Formula & Space group & lab value & Method & Result \\
\hline
trigonal caesium nitrate & - & - & RPBE & calculated E_g 3.36 eV \\
cubic silicon diarsenide & - & SiAs2 (Pbam): formation enthalpy -11.1 kJ/mol (298 K, direct synthesis drop calorimetry) & vdW-DF-cx & enthalpy of formation 0.00 eV atom⁻¹ \\
barium zinc fluoride (BaZnF₄) & #36 & a = 4.191, b = 14.528, c = 5.837 Å (100 K, diffraction, on the paper's own axes) & DFT-LDA & lattice parameter along the a axis 4.131 Å; b lattice parameter 14.167 Å; cell parameter along the c axis 5.697 Å \\
dwornikite (NiSO₄·H₂O) & - & - & HSE06 hybrid DFT & calculated direct gap E_g^dir 5.60 eV \\
orthorhombic heptachromium tricarbide & - & - & r2SCAN meta-GGA & spin moment per Cr atom 0.79 μ_B \\
B3 beryllium monosulfide & - & formation enthalpy -55.8 kcal/mol (298 K) & PBE0 & enthalpy of formation -1.20 eV atom⁻¹ \\
ε-iron monosilicide & - & - & r²SCAN+D4 & spin moment per Fe atom 0.10 μ_B \\
alpha-dibismuth triselenide & - & - & r²SCAN+D3 & elastic stiffness c33 34.5 GPa; elastic stiffness c44 17.4 GPa; elastic stiffness c66 30.5 GPa \\